DFT results

crystal, symmetry, case, measured, theory, remark, result
C40 TiSi₂, "P6₂22, No. 180", -, TiSi2 (Fddd): volume 14.14 Å³/atom (diffraction), DFT (r2SCAN), -, volume per atom 14.0 Å3/atom
Cs2O, R-3m, -, -, vdW-DF3-opt2, -, calculated isolated monolayer bandgap 0.58 eV
Cs₂AgAuS₂, "C2/m, No. 12", -, -, r2SCAN+rVV10, -, net magnetization 0.00 μB per atom
CoV₂O₅F₂, "Pnc2, No. 30", -, -, r2SCAN+U, -, mass per unit volume 3.43 g/cm^3; formation energy ΔE_cp relative to the most competing phases 72 meV per atom
Ta₂WCTe₂, "P3m1, No. 156", -, -, r2SCAN+rVV10, -, heat of formation -0.21 eV atom⁻¹
NaCrON, "Pna2₁, No. 33", -, -, DFT (r2SCAN), -, mass per unit volume 3.30 g/cm^3; formation energy ΔE_cp relative to the most competing phases 171 meV per atom; cohesive energy (E_coh) 4.30 eV atom⁻¹; N(E_F) 0.15 per eV per atom
K₂PdTe₂, "Immm, No. 71", temperature: 300, -, "PET-OMAD, anharmonic (SCPH), on a structure that the potential relaxed and DFT didn't", -, "MLIP-based SCPH lowest static phonon frequency of the superlattice at room temperature 11 cm⁻¹; lowest static phonon frequency among unit-cell-doubling modes at room temperature from SCPH using a machine-learning interatomic potential 15 cm⁻¹; lattice anharmonicity σ from SCPH calculations at room temperature with a machine-learned force field 0.26; SCPH phonon free energy at room temperature using a machine learning interatomic potential -63.4 meV per atom; dynamical stabilization temperature (SCPH, machine-learned potential) 0.0 K"
SbBO₃, "I4₁, No. 80", -, -, DFT (PBE), -, heat of formation -1.77 eV atom⁻¹
MgSb₂O₆, "P3̄1m, No. 162", -, "MgSb2O6 (P42/mnm): formation enthalpy -1733 kJ/mol (at 298 K, from the Gibbs energy and entropy)", DFT (PBE), -, heat of formation -1.65 eV atom⁻¹
Sb, Pm-3m, -, volume 31.55 Å³/atom (diffraction), r2SCAN+rVV10, -, volume per atom 28.9 Å3/atom
LiZnNiF₆, "Pc, No. 7", -, -, r2SCAN+U, the magnetic order is undecided, net magnetization 0.00 μB per atom
Li₂MoO₃, "P1̄, No. 2", -, -, r2SCAN+U, -, volume per atom 9.4 Å3/atom
LuOI, "P4/nmm, No. 129", -, -, hybrid DFT (HSE06), -, heat of formation -2.80 eV atom⁻¹
CrVTeBr₃, "Pm, No. 6", -, -, r2SCAN+U+rVV10, -, heat of formation -0.87 eV atom⁻¹
UPd₂Pb, "Fm3̄m, No. 225", -, -, DFT (PBE), -, volume per atom 20.9 Å3/atom
ScMnGa, "P4/nmm, No. 129", -, -, DFT (r2SCAN), -, mass per unit volume 5.22 g/cm^3; cohesive energy (E_coh) 3.84 eV atom⁻¹; N(E_F) 0.49 per eV per atom
zircon-type GdCrO₄, -, -, -, r2SCAN+U, -, mass per unit volume 5.56 g/cm^3
LaYO₃, "R3c, No. 161", -, -, DFT (r2SCAN), -, net magnetization 0.00 μB per atom
GeAs₂Te₄, "C2/m, No. 12", -, -, r2SCAN+rVV10, -, volume per atom 28.7 Å3/atom
CaIr₄Ge₄, "I422, No. 97", -, -, DFT (r2SCAN), -, net magnetization 0.00 μB per atom
MnCrO₃, "Cc, No. 9", -, -, r2SCAN+rVV10, the magnetic order is undecided, largest local moment 3.24 Bohr magnetons; saturation magnetization 0.00 T; magnetic energy difference ΔE = E_other − E_FM (lowest-energy other order) -52 meV per magnetic atom
NaIrAsO6, P312, -, -, DFT (r2SCAN), -, net magnetization 0.00 μB per atom
BaZnCl₄, "Pnna, No. 52", -, BaZnCl4 (Pbcn): volume 28.37 Å³/atom (diffraction), r2SCAN+rVV10, -, volume per atom 27.9 Å3/atom
CsAs₄F₁₃, "I4̄, No. 82", -, -, DFT (PBE), -, calculated minimum direct band gap 5.47 eV